Computed values

Crystal	Space group	Case	Method	Result	lab value
Cu2InScO4 (copper indium scandium oxide)	P2/m	-	MACE-MPA-0 (machine-learned potential)	lowest zone-center optical phonon frequency (negative if imaginary) 69.00 cm⁻¹	-
MgZn2O3 (magnesium zinc oxide)	P3m1	at a pressure of 2 GPa	vdW-DF-cx	computed band-gap energy 1.40 eV	MgZn2O3 (alloy, P63mc): band gap = 3.99 eV (film, optical transmission)
HfZrN2 (hafnium zirconium nitride)	P-6m2	[1-100] axis strained uniaxially by -0.8%	GGA-PBEsol	a-axis length 3.125 Å; lattice parameter c 5.420 Å; calculated density 10.73 g/cm^3; nearest-neighbor distance averaged over all atoms 2.245 Å; minimum first-shell distance around N 2.238 Å; longest center-to-vertex distance in the N coordination polyhedron 2.277 Å	-
rhombohedral lanthanum aluminate	-	-	GGA-PBE	average volume per atom 11.1 Å³/atom	volume = 11.05 Å³/atom (diffraction)
Y4Hf3MnO14 (yttrium hafnium manganese oxide)	R-3m	-	PBE+U	a-axis length 7.351 Å; lattice parameter c 17.94 Å	-
HfTaC2 (hafnium tantalum carbide)	P2/m	ordered P2/m structure	GGA-PBE	average volume per atom 11.8 Å³/atom	-
CoNi3Si8	C2/m	+1.5% uniaxial strain along [010], other dimensions held	GGA-PBEsol	electronic density of states near the Fermi level (within about 0.4 eV) 0.201 states/eV per atom; E(ε) − E(0) 2.299 meV atom⁻¹; uniaxial stress (+ tensile, − compressive) 3.969 GPa	-
Zr4S5Se3	Pm	-	PBE+D3(BJ)	average volume per atom 22.7 Å³/atom	-